Calculated properties

According to MACE-MPA-0 (machine-learned potential), TiPtSi (space group F4̄3m) has a cell volume per atom of 17.1 A^3/atom. According to PBE, ordered Sn₀.₅Si₀.₅O₂ (space group C222₁) (under uniaxial strain of +0.8% in the [100] direction) has a cell volume per atom of 17.5 A^3/atom. According to PBEsol, CrCuSeTe (space group P3m1) (under uniaxial strain of +1.6% in the [0001] direction) has a cell volume per atom of 18.8 A^3/atom. According to LAK, cubic strontium zirconate (space group Pm3̄m) (2.5 GPa) has a cell volume per atom of 14.4 A^3/atom. As measured, SrZrO3 (Pnma) at ambient pressure has a volume of 13.79 Å³/atom (diffraction).